Rh3Pt2Ga3 [No. 71]; r²SCAN (remark: metallic, and in good metals electrons carry most of the heat); B/G ratio 3.82; speed of sound (longitudinal) 4.66 km/s; shear sound velocity 2.05 km/s; Debye-averaged speed of sound 2.32 km/s; θ_D 285 K; κ_ph,min 0.83 W m⁻¹ K⁻¹
Ca8LaPt6 [No. 148]; r²SCAN; Ca-3d N(E_F) per eV per Ca atom 0.24; La-5d N(E_F) per eV per La atom 0.40; La-4f N(E_F) per eV per La atom 0.074; Pt-5d N(E_F) per eV per Pt atom 0.069
LaNiGe2 [No. 63]; r²SCAN; average Bader volume of La 21.6 Å³; average Bader volume of Ni 14.5 Å³; average Bader volume of Ge 20.6 Å³
NiAs-type beryllium selenide; r2SCAN + spin-orbit coupling; SOC-corrected r2SCAN band gap 0.73 eV; vs experiment: BeSe (F-43m): band gap = 4.2 eV
MnPt4CuGa2 [No. 123]; r²SCAN; resistivity–mean free path product along the worst axis 19.9 ×10⁻¹⁶ Ω m²
NaBrCl3 [No. 1]; r2SCAN+rVV10; enthalpy of formation -0.88 eV/atom
LiAsSe2 [No. 1]; HSE; calculated E_g 1.34 eV; vs experiment: LiAsSe2 (Cc): band gap = 1.11 eV (powder)
Ho6RhBi2 [P-62m]; r2SCAN+rVV10; shear modulus μ 33.3 GPa; elastic modulus 85.8 GPa; Poisson's ratio 0.29; ρ 10.3 g/cc; modulus of hydrostatic compression 67.8 GPa; universal elastic anisotropy index 0.43
WMo2 [No. 12]; r²SCAN; unscreened Drude plasma frequency ħω_p 7.79 eV; position of the lowest plasmon resonance 10.89 eV; solar absorptance α_s (opaque) 35 %; visible light transmittance of a 10 nm film 15 %; hyperbolic bandwidth 0.00 eV; mean interband ε″ (800–2500 nm) 20
MgPd14Cu [No. 38]; r²SCAN; first-neighbor distance r(Pd–Cu) 2.71 angstrom; first-neighbor distance r(Mg–Pd) 2.72 angstrom; first-neighbor distance r(Pd–Pd) 2.73 angstrom
Gd5YN6 [No. 12]; r²SCAN; magnetisation μ_0M 2.23 T; spin polarisation at the Fermi level 100 %
MnPaPu2O8 [No. 35]; r2SCAN+U; energy above the convex hull 184 meV per atom; ρ 8.57 g/cc
Nb2WCr [No. 123]; r²SCAN; volume dependence of the magnetic moment, ∂ln m/∂ln V 10.8; modulus of hydrostatic compression 180 GPa
EuAlSn [No. 194]; r²SCAN; D(E_F) 0.20 per eV per atom
Ag2MgF4 [No. 65]; r²SCAN; electronic band gap at the r2SCAN level without SOC 1.82 eV
Sr2Ag7In [No. 115]; r²SCAN; D(E_F) 0.36 per eV per atom